Simulation summary

## MgNbPt2 (space group P4/mmm)
TPSS results
volume: 16.0 Å³ per atom

## HfZr6N7 (space group R-3m), at 9 GPa
r2SCAN results
volume: 11.6 Å³ per atom

## AuCd-type MoPt, +3% biaxial strain in the (001) plane
PET-MAD-S 1.6 (machine-learned potential) results
volume: 15.7 Å³ per atom

## YSc2Hf3N6 (space group C2/m), +3% biaxial strain in the (010) plane
PET-OMAD-S (machine-learned potential) results
volume: 12.2 Å³ per atom

## β-Mg2V2O7, +3% biaxial strain in the (001) plane
PBEsol results
volume: 12.5 Å³ per atom
experiment: unstrained Mg2V2O7 (P-1): volume 12.13 Å³/atom (diffraction)

## Ti4Mn3Fe (space group I4/mmm), I4/mmm order with 42% unlike pairs
r2SCAN results
volume: 12.9 Å³ per atom

## CoNiB (space group Aem2), -1.5% biaxial strain in the (100) plane
PBEsol results
volume: 8.3 Å³ per atom

## Cu2Ni3Sn2 (space group C2/m), at 9 GPa
vdW-DF2 results
volume: 16.4 Å³ per atom

## Mn14CrCo (space group P4/mmm), at 16 GPa
r2SCAN results
volume: 10.0 Å³ per atom

## MgCd3Te4 (space group Pm-3m)
rSCAN results
volume: 27.9 Å³ per atom

## ZnRhSi2 (space group P4/nmm)
PET-OMAD-S (machine-learned potential) results
volume: 14.3 Å³ per atom

## C10H6Se2 (space group P-1)
r2SCAN+rVV10 results
volume: 11.5 Å³ per atom
experiment: volume 12.25 Å³/atom (298 K, diffraction)